Ge on the Bi site (Ge(Bi)) in Ga₂AsBi in I-42d (dopant: Ge, 25%) was studied in r2SCAN meta-GGA, where its unit cell dimension a equals 5.924 angstrom, its cell length c equals 11.79 angstrom, its average bond length at the dopant site (4 nearest neighbors) equals 2.468 angstrom and its ΔV_atom/V_atom equals -4.162 %.
Within r2SCAN meta-GGA, Sb on the Sn site (Sb(Sn)) in HfSn₃S₇Se in R3m (sublattice concentration 1/12) is found to have a unit cell dimension a of 7.458 angstrom, a cell length c of 18.04 angstrom, an average bond length at the dopant site (6 nearest neighbors) of 2.630 angstrom and a ΔV_atom/V_atom of 0.158 %.
Within r2SCAN meta-GGA, P on the Te site (P(Te)) in scandium palladium telluride (ScPd₅Te) in P4/mmm (sublattice concentration 1/4) is found to have a unit cell dimension a of 4.071 angstrom, a cell length c of 7.149 angstrom, an average bond length at the dopant site (8 nearest neighbors) of 2.509 angstrom and a ΔV_atom/V_atom of -2.898 %.
Ti substituting for Zn in stannite Cu2ZnGeS4 in I-42m (1 in 5) was studied in r2SCAN meta-GGA, where its unit cell dimension a equals 5.315 angstrom, its cell length c equals 10.58 angstrom, its average bond length at the dopant site (4 nearest neighbors) equals 2.327 angstrom and its ΔV_atom/V_atom equals 0.861 %.
Pb on the Ti site (Pb(Ti)) (site 3 of 3) in hafnium titanium nitride (Hf₂Ti₅N₇) in R-3m (dopant: Pb, 6.67%) was studied in r2SCAN meta-GGA, where its unit cell dimension a equals 3.110 angstrom, its cell length c equals 52.60 angstrom, its average bond length at the dopant site (6 nearest neighbors) equals 2.380 angstrom and its ΔV_atom/V_atom equals 3.784 %.
Within r2SCAN meta-GGA, In on the Zn site (In(Zn)) (14-fold site) in iridium zinc silicide (Ir₄Zn₃Si) in I4/mmm (sublattice concentration 1/12) is found to have a unit cell dimension a of 4.222 angstrom, a cell length c of 12.11 angstrom, an average bond length at the dopant site (14 nearest neighbors) of 2.832 angstrom and a ΔV_atom/V_atom of 1.640 %.
TaNbCN in P3m1 was studied in r2SCAN meta-GGA, where its unit cell dimension a equals 2.999 angstrom and its cell length c equals 5.734 angstrom.
Cu on the Mo site (Cu(Mo)) (10-fold site) in Mo-Al compound MoAl₄ in Cm (sublattice concentration 1/6) was studied in r2SCAN meta-GGA, where its unit cell dimension a equals 5.213 angstrom, its b equals 17.72 angstrom, its cell length c equals 5.137 angstrom, its average bond length at the dopant site (10 nearest neighbors) equals 2.661 angstrom and its ΔV_atom/V_atom equals -1.237 %.
CaSnN2 in I-42d was studied in r2SCAN meta-GGA, where its unit cell dimension a equals 5.647 angstrom and its cell length c equals 7.919 angstrom.
silver copper indium sulfide (AgCuIn₂S₄) in I-42m was studied in r2SCAN meta-GGA, where its unit cell dimension a equals 5.679 angstrom, its cell length c equals 11.29 angstrom, its mass per unit volume equals 4.828 g/cc, its avg. NN distance rNN equals 2.379 angstrom and its mean S–neighbor distance (4 nearest neighbors) equals 2.458 angstrom.
Within r²SCAN+D3(BJ), Zn on the Si site (Zn(Si)) in NbSiSe in P4/nmm (sublattice concentration 1/8) is found to have a unit cell dimension a of 3.419 angstrom, a cell length c of 9.289 angstrom, an average bond length at the dopant site (8 nearest neighbors) of 2.541 angstrom and a ΔV_atom/V_atom of -0.663 %.
Within r2SCAN meta-GGA, barium platinum arsenide (Ba₂Pt₈As) in Cm is found to have a unit cell dimension a of 5.596 angstrom, a b of 18.28 angstrom and a cell length c of 4.264 angstrom.
P substituting for In in zinc-blende InAs in F-43m (1 in 16) was studied in r2SCAN meta-GGA, where its unit cell dimension a equals 6.100 angstrom, its average bond length at the dopant site (4 nearest neighbors) equals 2.539 angstrom and its ΔV_atom/V_atom equals -0.380 %.
SnNb2O6 in C2/c was studied in HSE06 hybrid DFT, where its unit cell dimension a equals 17.15 angstrom, its b equals 4.873 angstrom and its cell length c equals 5.591 angstrom. As measured, SnNb2O6 (C2/c) has a = 17.12 Å (film, 20 nm, X-ray diffraction, on the paper's own axes).
MgCd₄S₃Se₂ in Cm was studied in r2SCAN meta-GGA, where its unit cell dimension a equals 7.268 angstrom, its b equals 4.196 angstrom and its cell length c equals 17.34 angstrom.
Within r2SCAN meta-GGA, Cl on the F site (Cl(F)) (site 2 of 3) in barium fluoride (Ba₂F₅) in Ibam (dopant: Cl, 5%) is found to have a unit cell dimension a of 6.975 angstrom, a b of 13.89 angstrom, a cell length c of 5.033 angstrom, an average bond length at the dopant site (2 nearest neighbors) of 1.863 angstrom and a ΔV_atom/V_atom of 3.525 %.
Within r2SCAN meta-GGA, the Ba-Ag compound Ba₃Ag₈ in Immm is found to have a unit cell dimension a of 4.521 angstrom, a b of 4.761 angstrom and a cell length c of 28.37 angstrom.
Zn on the Ga site (Zn(Ga)) in Ti-Pt-Ga compound TiPt₂Ga in Pmmn (sublattice concentration 1/8) was studied in r2SCAN meta-GGA, where its unit cell dimension a equals 4.616 angstrom, its b equals 5.521 angstrom, its cell length c equals 4.701 angstrom, its average bond length at the dopant site (12 nearest neighbors) equals 2.760 angstrom and its ΔV_atom/V_atom equals -0.247 %.
Within HSE06 hybrid DFT, cesium strontium bromide (CsSrBr₃) in R-3 is found to have a unit cell dimension a of 8.175 angstrom, a cell length c of 23.76 angstrom, a mass per unit volume of 3.334 g/cc, an avg. NN distance rNN of 3.166 angstrom and a smallest interatomic separation of 3.061 angstrom.
TaPt₂S₃Se₃ in P3m1 was studied in r²SCAN+D3(BJ), where its unit cell dimension a equals 3.564 angstrom and its cell length c equals 16.83 angstrom.
Within r2SCAN meta-GGA, vanadium on the Ir site in calcium iridium oxide (CaIrO₃) in P6₃22 (sublattice concentration 1/6) is found to have a unit cell dimension a of 5.462 angstrom, a cell length c of 5.176 angstrom, an average bond length at the dopant site (6 nearest neighbors) of 1.914 angstrom and a ΔV_atom/V_atom of -0.953 %.
Within r2SCAN meta-GGA, LaRhPdGa2 in I-4m2 is found to have a unit cell dimension a of 4.248 angstrom and a cell length c of 10.59 angstrom.
Within r2SCAN meta-GGA, Pt substituting for Zn in wurtzite ZnTe in P63mc (1 in 18) (remark: doubtful: a missing or small moment may come from starting with too little spin, or none) is found to have a unit cell dimension a of 4.291 angstrom, a cell length c of 7.138 angstrom, an average bond length at the dopant site (4 nearest neighbors) of 2.621 angstrom and a ΔV_atom/V_atom of -0.473 %.
AgHS in Ama2 was studied in r2SCAN meta-GGA, where its unit cell dimension a equals 6.044 angstrom, its b equals 6.254 angstrom and its cell length c equals 5.661 angstrom.
Within r2SCAN meta-GGA, RuCoGa2 in Fm-3m is found to have a unit cell dimension a of 5.859 angstrom, a mass per unit volume of 9.891 g/cc, an avg. NN distance rNN of 2.537 angstrom and a smallest interatomic separation of 2.537 angstrom.
Bi on the As site (Bi(As)) in cadmium tin arsenide (CdSnAs₂) in P-4m2 (sublattice concentration 1/16) was studied in r2SCAN meta-GGA, where its unit cell dimension a equals 4.301 angstrom, its cell length c equals 6.253 angstrom, its average bond length at the dopant site (4 nearest neighbors) equals 2.879 angstrom and its ΔV_atom/V_atom equals 1.919 %.
Within r2SCAN meta-GGA, S on the N site (S(N)) in tungsten nitride (WN₂) in Fd-3m (sublattice concentration 1/16) is found to have a unit cell dimension a of 8.379 angstrom, an average bond length at the dopant site (2 nearest neighbors) of 2.318 angstrom and a ΔV_atom/V_atom of -4.369 %.
KCdCl3 in Imma was studied in HSE06 hybrid DFT, where its unit cell dimension a equals 7.313 angstrom, its b equals 10.20 angstrom and its cell length c equals 7.345 angstrom.
Within r2SCAN meta-GGA, Se on the S site (Se(S)) in calcium copper sulfide (CaCu₂S₂) in P-3m1 (sublattice concentration 1/18) is found to have a unit cell dimension a of 3.905 angstrom, a cell length c of 6.523 angstrom, an average bond length at the dopant site (4 nearest neighbors) of 2.496 angstrom and a ΔV_atom/V_atom of 0.807 %.
hafnium tantalum tin selenide (HfTa₂SnSe₈) in P2/m was studied in r²SCAN+D3(BJ), where its unit cell dimension a equals 8.921 angstrom, its b equals 3.648 angstrom, its cell length c equals 9.109 angstrom, its mass per unit volume equals 7.252 g/cc, its avg. NN distance rNN equals 2.595 angstrom and its conventional unit cell angle β equals 94.22 °.
Within r2SCAN meta-GGA, barium ruthenium hydride (Ba₂RuH₆) in Fm-3m is found to have a unit cell dimension a of 8.032 angstrom.
S substituting for I in Sr2OI2 in Ibam (1 in 12) was studied in HSE06 hybrid DFT, where its unit cell dimension a equals 7.567 angstrom, its b equals 12.94 angstrom, its cell length c equals 6.496 angstrom, its average bond length at the dopant site (10 nearest neighbors) equals 3.641 angstrom and its ΔV_atom/V_atom equals -1.748 %.